First-principles data

With r²SCAN, we obtain for a 2D form of Ga₃Hg₃Se₄Te₂ a mean distance to the closest neighbouring atom of 2.525 angstrom, a thickness excluding van der Waals radii of 6.299 angstrom, a unit-cell parameter a of 3.854 angstrom, a b of 21.58 angstrom and a Hg-site bond length averaged over the 4 nearest neighbours of 2.904 angstrom. With r²SCAN, we obtain for YCaSe₂ [P4/mmm] an isotropic aggregate VP of 5.108 km/s, a vt (polycrystal) of 2.990 km/s and a Debye temperature from elastic wave velocities of 339.0 K. Calculations on UNaO₄ [R-3m] (+2.4% biaxial strain in the (0001) plane) with r²SCAN yield an out-of-plane strain normal to (0001) of -2.432 %. Calculations on Ga₂Sb₄N₃P₃ [P3m1] with HSE06 yield a near-Fermi-level density of states (DOS, window half-width ≈ 0.4 eV) of 0.317 states/eV per atom. In experiments on Pd (Fm-3m), the shear modulus is 44.1 GPa (polycrystal, 293 K). In experiments on Pd (fcc, Fm-3m), the Young's modulus is 117 GPa. Calculations on dhcp Pd [P63/mmc] with PET-MAD-S 1.6 (machine-learned potential) yield a GH of 39.94 GPa, a Young's modulus (Voigt–Reuss–Hill average) of 111.2 GPa, an elastic stiffness constant C11 of 231.6 GPa, an elastic stiffness constant C12 of 160.6 GPa, an elastic stiffness constant C13 of 124.8 GPa and an elastic stiffness constant C33 of 258.3 GPa. With optB88-vdW, we obtain for HgInTeI [P3m1] (-1.6% biaxial strain in the (0001) plane) a CBM effective mass of 0.11 m_e. Calculations on ScHg₂RbTe₄ [I222] (+1.5% shear strain between [010] and [100]) with r²SCAN yield a hole effective mass (harmonic mean over directions) of 1.559 m_e, a ΔE vs. the undeformed cell of 0.308 meV atom⁻¹ and a shear stress σs of 0.167 GPa. Calculations on HfPbS₃ [R3c] (-0.8% biaxial strain in the (0001) plane) with HSE06 yield an out-of-plane strain normal to (0001) of 0.913 %. Calculations on Ga₆InP₇ [R3m] with PBEsol yield a calculated band gap Eg of 1.12 eV. In experiments on Co2B (I4/mcm), the band gap is 0 eV (a metal, no gap). Calculations on Co₂B [I4/mcm] with HSE06 yield a calculated band gap Eg of 0.00 eV. Calculations on SnPb₂I₆ [R-3m] with HSE06 yield a calculated direct gap Eg,dir of 2.644 eV. Calculations on C₂H₈MgN₂O₄Te₂ [P2₁/c] (at 8 GPa) with HSE06 yield a calculated band gap Eg of 3.00 eV. Calculations on SnAl₂SrO₆ [R32] with r²SCAN yield a formation energy of -2.73 eV/atom. Calculations on NiCoRh₄Zr₂ [Cmmm] with r²SCAN yield a mass per unit volume of 10.24 g/cm^3, a mean distance to the closest neighbouring atom of 2.708 angstrom, a unit-cell parameter a of 7.556 angstrom, a b of 7.815 angstrom, a lattice parameter c of 3.910 angstrom and a Co-site bond length averaged over the 12 nearest neighbours of 2.727 angstrom. Calculations on In₂Sb₄O₈BrCl [I4/mmm] with PBEsol yield a hole effective mass (harmonic mean over directions) of 0.669 m_e. When unstrained LaVO4 (monoclinic monazite, P21/c) is measured, the band gap is 3.5 eV (powder). Calculations on tetragonal LaVO4 [I41/amd] (+0.75% biaxial strain in the (001) plane) with HSE06 yield a calculated band gap Eg of 4.68 eV. Calculations on ReMo₂S₃Se₃ [Cm] with r2SCAN+D3(BJ) yield a unit-cell parameter a of 12.79 angstrom, a b of 3.225 angstrom, a lattice parameter c of 9.827 angstrom, a mass per unit volume of 6.830 g/cm^3, a mean distance to the closest neighbouring atom of 2.427 angstrom and an interaxial angle β in the conventional cell of 121.4 °. With EAM (force field), we obtain for Ni₃PdFeCu₃ [P4mm] a lowest zone-centre optic mode frequency (negative when imaginary) of 65.93 1/cm. Calculations on HgPbBeSe₃ [Cm] with TM (remark: doubtful: it includes the strain energy of another functional's geometry) yield a formation energy of -0.32 eV/atom. Calculations on MoCrB₄ [P6/mmm] with HSE06 (remark: doubtful) yield a V/N of 8.3 A^3/atom. With AM05, we obtain for InGaTe2 [I222] (at 2 GPa) a calculated band gap Eg of 0.00 eV. Calculations on YOBr [P4/nmm] (on the lattice of SbOBr) with r2SCAN+D3(BJ) yield a hole effective mass (harmonic mean over directions) of 1.067 m_e. With PBEsol, we obtain for Cr3IrN [Pm-3m] a bulk elastic modulus of 326 GPa. With SevenNet-0 (machine-learned potential), we obtain for Ir2Sn [Pnma] a GH of 31.01 GPa, a Young's modulus (Voigt–Reuss–Hill average) of 88.58 GPa, a νH of 0.428, an isotropic aggregate VP of 3.818 km/s, a vt (polycrystal) of 1.353 km/s and a Debye temperature from elastic wave velocities of 180.0 K.